Compound, Space group, System, Method, Remark, Result, observed
spinel FeNi₂S₄, -, -1.5% biaxial strain in the (111) plane, LDA, -, density of states N(E) averaged over approximately EF ± 0.4 eV 0.529 states/eV per atom, -
Zr₂Ti₂CN₃, "R3̄m, no. 166", "+1.5% biaxial strain in the (0001) plane, other dimensions held", MACE-MPA-0 (machine-learned potential), -, strain energy 8.730 meV atom⁻¹; average in-plane stress (σxx + σyy)/2 (tensile > 0) 8.120 GPa, -
InAgO, P-42m, -, GGA-PBE, -, D_calc 6.276 g cm⁻³; ⟨dNN⟩ 2.168 Å; a-axis lattice constant 5.244 Å; length of lattice vector c 9.187 Å; mean distance d_avg of the 2 nearest atoms from the Ag site 2.103 Å, -
Cr₂Cu₂C, "P4/mmm, no. 123", -, WC, not the ground state; doubtful, total magnetic moment per atom 0.39 μ_B/atom, -
SiSn, "P6₃mc, no. 186", -, GGA-PBE, -, cell volume per atom 27.9 Å³ per atom, -
B2NAs, Cmm2, -, PBE+D3(BJ), -, ΔEf 0.13 eV atom⁻¹, -
CoFe, "Fd3̄m, no. 227", -, GGA-PBE, doubtful, density of states N(E) averaged over approximately EF ± 0.4 eV 1.368 states/eV per atom, -
TaWMo, Fmm2, +1.6% biaxial strain in the (001) plane, PET-OMat-S (machine-learned potential), -, strain energy 8.892 meV atom⁻¹; average in-plane stress (σxx + σyy)/2 (tensile > 0) 5.239 GPa, -
GeSi₅N₈, "Pm, no. 6", -2.4% biaxial strain in the (100) plane, PBE0, -, theoretical band gap 6.47 eV, -
CaHfO₂S, "P4/mmm, no. 123", -, GGA-PBEsol, -, theoretical band gap 2.09 eV, -
boron nitride (BN), "P6̄m2, no. 187", -, LDA, -, theoretical minimum vertical band gap 4.264 eV, "BN (hexagonal (layered), P63/mmc): smallest direct gap = 6.42 eV (film, 300 K, photocurrent excitation spectroscopy)"
TiSiC2, P63mc, -, GGA-PBEsol, doubtful, static dielectric constant 24.4, -
Al₃BN₄, "P4̄3m, no. 215", -, LDA, -, lowest ω_opt(Γ) (< 0 if imaginary) 338.7 cm⁻¹; ⟨ε∞⟩ 4.775, -
GaAl₂As₃, "I4̄m2, no. 119", -, GGA-PBEsol, -, cell volume per atom 22.9 Å³ per atom, -
CdHg₂S₃, "P3m1, no. 156", -, Stillinger-Weber (force field), -, cell volume per atom 25.0 Å³ per atom, -
MoSiC₂, "P3m1, no. 156", -, GGA-PBEsol, without LO-TO splitting, top zone-centre optical mode 804 cm⁻¹, -
Ta, Fm-3m, -, GGA-PBE, -, density of states N(E) averaged over approximately EF ± 0.2 eV 1.194 states/eV per atom; mean Fermi velocity ⟨vF⟩ 5.734 10⁵ m/s, -
Sn₂SSe₃, -, two-dimensional (2D) nanosheet, HSE06@PBE, doubtful, VBM depth below vacuum 6.57 eV, -
Ti₂CoNi₃Si₆, "Amm2, no. 38", +3% uniaxial strain along [001], GGA-PBEsol, -, largest Ni–ligand distance in the first coordination shell 2.471 Å; mean lateral strain ε_lat -1.020 %, -
Mg₄CBr₄, "I4/mmm, no. 139", at 1.5 GPa, GLLB-SC, doubtful, reciprocal of the direction-averaged inverse hole effective mass 0.683 m_0, -
ThSbTe, "P4/nmm, no. 129", -, GGA-PBEsol, -, density of states N(E) averaged over approximately EF ± 0.2 eV 0.491 states/eV per atom; polycrystalline shear modulus in the Voigt-Reuss-Hill approximation 34.78 GPa; Young's modulus (Voigt–Reuss–Hill average) 90.89 GPa; elastic stiffness c11 112.4 GPa; elastic stiffness c12 75.55 GPa; elastic stiffness c13 51.22 GPa, -
α-quartz silicon(IV) oxide, -, +3% uniaxial strain along [1-100], AM05, -, strain energy 2.405 meV atom⁻¹; uniaxial stress σ (positive in tension) 2.434 GPa, -
NaVSe₂, "R3̄m, no. 166", -, RPBE, -, density of states N(E) averaged over approximately EF ± 0.2 eV 1.084 states/eV per atom; mean Fermi velocity ⟨vF⟩ 0.904 10⁵ m/s; spin polarisation near the Fermi level 100 %; maximum site-projected spin moment 1.870 μB, -
InGa₂N₃, "C222₁, no. 20", -, GGA-PBE, doubtful: it includes the strain energy of another functional's geometry, ΔEf -0.18 eV atom⁻¹, -
Sc2SeTe2, -, "sheet, +2.4% uniaxial strain in its plane, at right angles to a shortest lattice vector, other dimensions held", HSE, -, theoretical band gap 1.38 eV, -
YMnSb, "Pnma, no. 62", -, GGA-PBE, -, a-axis lattice constant 7.462 Å; b 4.280 Å; length of lattice vector c 8.324 Å, -
HfZrN₂, "P4/mmm, no. 123", -, GGA-PBEsol, without LO-TO splitting, top zone-centre optical mode 526 cm⁻¹, -
BaSrMo₂O₆, "P4/mmm, no. 123", -3.6% biaxial strain in the (001) plane, GGA-PBE, -, cell volume per atom 12.7 Å³ per atom, -
Cd₃HgZn₂Te₆, "P3m1, no. 156", at 6 GPa, GGA-PBEsol, -, effective mass of electrons 0.06 m_0, -
BiIn₂GaO₆, "R3, no. 146", -, GGA-PBE, -, Debye temperature (elastic) 363.2 K, -
ZnSiO3, Ibam, -, rigid-ion Morse (force field), -, cell volume per atom 14.1 Å³ per atom, ZnSiO3 (C2/c): volume = 11.05 Å³/atom (diffraction)
Na4Fe3ZnAs4, Pmm2, -0.5% uniaxial strain along [100], GGA-PBE, -, cell volume per atom 19.0 Å³ per atom, -